compound & symmetry & case & functional & cell volume per atom [Å³/atom] & expt. \\
\hline
Hf$_2$S$_4$Se$_2$Sn & P3m1, trigonal & at p = 2 GPa & HSE06+D3 & 22.4 & - \\
RuCoCuAl & P4mm & - & DFT-r2SCAN & 12.3 & - \\
InLi$_2$Pr & Fm$\bar{3}$m, cubic & - & DFT-PBEsol & 20.9 & - \\
cubic Cl$_3$CsPb & Pm$\bar{3}$m, cubic & -1% isotropic strain within the (001) plane & CHGNet 0.3.0 (machine-learned potential) & 37.3 & unstrained Cl3CsPb (Pm-3m): volume = 35.22 Å³/atom (diffraction) \\
InI & Fm-3m & - & WC & 39.1 & InI (Cmcm): volume = 37.35 Å³/atom (diffraction) \\
Ag$_4$BiPb & F$\bar{4}$3m, cubic & - & r2SCAN+SOC & 21.7 & - \\
CoCr & Pnma, orthorhombic & - & DFT-PBEsol & 10.5 & - \\
Co$_3$Ni$_4$ & I4/mmm, tetragonal & - & MEAM (force field) & 11.0 & - \\
PtHgF6 & R-3 & +1.6% uniaxial strain along [0001] & SevenNet-0 (machine-learned potential) & 15.0 & - \\
SSe$_3$SnZr & Cm, monoclinic & +0.8% isotropic strain within the (100) plane & r2SCAN+D3(BJ)-ATM & 25.9 & - \\
Y5Mo2O12 & C2/m & -1.5% uniaxial strain along [100] & DFT-r2SCAN & 13.1 & unstrained Y5Mo2O12 (C2/m): volume = 13.10 Å³/atom (diffraction) \\
L12 Co$_3$Ti & Pm$\bar{3}$m, cubic & - & DFT-PBEsol & 11.1 & volume = 11.38 Å³/atom (diffraction) \\
Al$_2$S$_3$SeTl$_2$ & C2/m, monoclinic & - & DFT-PBEsol & 27.8 & - \\
Pt$_2$SnU & P6$_3$/mmc, hexagonal & +2.4% isotropic strain within the (0001) plane & DFT-PBEsol & 21.3 & - \\
Br$_6$RbV & F$\bar{4}$3m, cubic & - & PET-OMat-S+D3(BJ) (machine-learned potential) & 33.4 & - \\
BaLa$_2$N$_2$ & I4/mmm, tetragonal & - & DFT-r2SCAN & 27.1 & - \\